Calculated properties

InAl2As2Sb (Pm)
functional: MACE-MPA-0 (machine-learned potential)
compression modulus: 57 GPa

Pb1 Pt1 S3 Se1 (#12)
functional: DFT-PBEsol
remark: without LO-TO splitting
ω$_{max}$(Γ): 327 cm-1

Au1 Ir2 (#227)
functional: r2SCAN+rVV10
calculated VBM–CBM gap: 0.00 eV

Ba2 Be1 N2 (#139), +0.75% axial strain in the [100] direction
functional: mBEEF
V/N: 20.6 Å3/atom

Br4 In1 Na1 (#82)
functional: DFT-r2SCAN
enthalpy of formation: -1.36 eV per atom

C1 Hf1 Ru1 W1 (#187)
functional: DFT-r2SCAN
V/N: 13.8 Å3/atom

TiNi2Cu (I-4m2)
functional: DFT (LDA)
density of states N(E) averaged over approximately E$_F$ ± 0.2 eV: 0.351 states/eV per atom
Fermi velocity averaged over the Fermi surface: 4.326 10⁵ m/s

Ga2 In2 N3 Sb1 (#160)
functional: HSE12
calculated VBM–CBM gap: 0.00 eV

Al1 N1 (#216), biaxial ε$_∥$ = -1.5%, (001) plane
functional: DSH
calculated VBM–CBM gap: 5.34 eV
experimental value: unstrained Al1 N1 (zincblende, F-43m): band gap = 5.4 eV (298 K)

Nb2GaC MAX phase (P63/mmc), +0.8% biaxial strain in the (10-10) plane
functional: PBEsol+DMFT
maximum dynamically screened moment of a d shell in the paramagnetic state: 0.075 Bohr magnetons
maximum instantaneous local moment of a d shell: 1.694 Bohr magnetons
quasiparticle mass renormalisation: 1.083

CuAlSeS (Pm)
functional: DFT-PBEsol
S-wave velocity of the polycrystalline material: 1.407 km s⁻¹
Debye temperature (elastic): 162.8 K

Cd1 Ga4 O8 Zn1 (#12), +1.2% [001]/[010] shear strain
functional: DFT-r2SCAN
ε$_s$: 12.5

B3 Ba4 Li1 N6 (#229)
functional: DFT-r2SCAN
D$_{calc}$: 4.607 g/cm³
mean nearest-neighbour (NN) spacing: 1.864 angstrom
length of lattice vector a: 7.856 angstrom
average of the 6 shortest interatomic distances from the Ba site: 2.845 angstrom
experimental value: density = 4.564 g/cm³ (cubic, X-ray density), a = 7.88 Å (powder, X-ray diffraction)

ZrTaN (P4/nmm)
functional: DFT (LDA)
V/N: 13.8 Å3/atom

Se2 V3 (#139)
functional: DFT (LDA)
density of states N(E) averaged over approximately E$_F$ ± 0.2 eV: 0.632 states/eV per atom

La3 S2 Se1 (#164), at the lattice parameters of Y$_3$SeS$_2$
functional: optB88-vdW
density of states N(E) averaged over approximately E$_F$ ± 0.2 eV: 0.500 states/eV per atom